First-principles data

formula	symmetry	case	expt.	functional	result
Ti₄MoN₅ (titanium molybdenum nitride)	R3̄m	+3% uniaxial strain along [0001], other dimensions held	-	PBE	density of states within about 0.2 eV of the Fermi level 0.442 states/eV per atom
bcc iron	-	-	ordered moment 2.2 μB (for Fe, neutron scattering), shear modulus 80 GPa (average value for common material), Young's modulus 210 GPa (99% Fe)	LDA	density of states within about 0.2 eV of the Fermi level 0.993 states/eV per atom; mean Fermi velocity 4.077 10⁵ m/s; spin polarisation near the Fermi level 42.26 %; largest spin moment on one atom 2.110 μB; shear modulus (Hill average) 117.8 GPa; Young's modulus (Hill average) 306.7 GPa